Computed values

| Compound | Symmetry | System | Functional | Result | experiment |
|---|---|---|---|---|---|
| sodium fluoride (NaF) | P6<sub>3</sub>/mmc | - | DFT (LDA) | G<sub>VRH</sub> 14.04 GPa; E<sub>VRH</sub> 38.41 GPa; energy relative to the rock-salt phase 68.42 meV per atom; Poisson's ratio from the Hill-averaged bulk and shear moduli 0.368 | NaF (Fm-3m): Young's modulus = 76 GPa, Poisson's ratio = 0.24 (single crystal, 300 K, isotropic average of handbook single-crystal elastic constants); NaF (NaCl structure, Fm-3m): shear modulus = 31.16 GPa (polycrystal, 298 K, Voigt-Reuss-Hill average of single-crystal constants, from single-crystal elastic constants) |
| Cd<sub>4</sub>S<sub>3</sub>Se | P-43m | +1% uniaxial deformation along [110] | PET-OMAD-S (machine-learned potential) | atomic volume 25.6 Å^3/atom | - |
| SnSSe | P-3m1 | +1.5% biaxial strain parallel to (0001), zero out-of-plane strain | GW (G0W0@PBE) | calculated electronic band gap 1.32 eV | SnSSe (alloy, P-3m1): band gap = 1.59 eV (nanostructure, diffuse reflectance) |
| C | R-3m | - | hybrid DFT (HSE06) | calculated electronic band gap 0.00 eV | C (diamond, Fd-3m): band gap = 5.6 eV (300 K) |